Calculated properties

InGaPSb (space group P3m1), biaxial ε∥ = -2.4%, (0001) plane | PBEsol | wavenumber of the lowest-lying optical phonon at the Brillouin zone centre (negative if imaginary) 40.22 cm⁻¹
cubic perovskite potassium magnesium trifluoride, biaxial ε∥ = +3.6%, (001) plane | PBEsol+D3(BJ) | static dielectric constant κ 8; vs measured: unstrained KMgF3 (Pm-3m): static permittivity 5.98
AgTe₃ (space group R3m) | PBEsol | atomic volume 27 Å³ per atom; vs measured: volume 28.44 Å³/atom (diffraction)
GeSiCSn (space group Cm), biaxial ε∥ = +3%, (001) plane | PBE | electronic density of states near the Fermi level (within about 0.2 eV) 0.090 states/eV per atom | E_strained − E_unstrained 15.79 meV/atom | mean biaxial stress (tension positive) 4.360 GPa
NiZrO3 (space group R-3) | PBE+U | atomic volume 12 Å³ per atom
Cd5S2SeTe2 (space group I-4m2) | PET-OMAD-S (machine-learned potential) | wavenumber of the lowest-lying optical phonon at the Brillouin zone centre (negative if imaginary) 30.23 cm⁻¹
PtNi3Ge4 (space group Pm) | PBEsol | atomic volume 14 Å³ per atom
In4Se3S (space group P3m1) | r2SCAN+rVV10 | directional harmonic mean hole mass ⟨1/mh*⟩⁻¹ 0.250 m0 | G_VRH 15.54 GPa | Hill Young's modulus EH 39.50 GPa | elastic stiffness coefficient c11 72.54 GPa | elastic stiffness coefficient c12 24.73 GPa
hafnium titanate (HfTiO₄) (space group R3̄m) | r2SCAN | effective mass of electrons 1.14 m0
NaMg4LaSb4 (space group P2/m) | PBEsol | formation enthalpy -0.6 eV per atom
Bi₃Sb₃SeS₂Te₆, nanosheet, under an in-plane biaxial strain of +0.8% | HSE06@PBE | theoretical smallest direct gap 1.400 eV
In₃GaSe₄, nanosheet, uniaxial strain of +4.8% in the sheet plane, transverse to the shortest primitive vector | PBE | E_vac − E_CBM 4.8 eV
RbAuO2 (space group Cmcm) | HSE06@PBE | theoretical VBM–CBM gap 3.4 eV
Cu₃Mn (space group Pmmm), (001) in-plane biaxial strain of +3%, no out-of-plane cell relaxation | PBEsol | electronic density of states near the Fermi level (within about 0.4 eV) 0.596 states/eV per atom | maximum local spin moment 3.480 Bohr magnetons | mean biaxial stress (tension positive) 8.513 GPa
titanium(III) oxide chloride (TiOCl) (space group Pmmn) | r2SCAN+D3(BJ) | maximum distance from Ti to its first-shell neighbors 2.051 Å
CaHfO₂F₂ (space group R3m) | PBE | atomic volume 13 Å³ per atom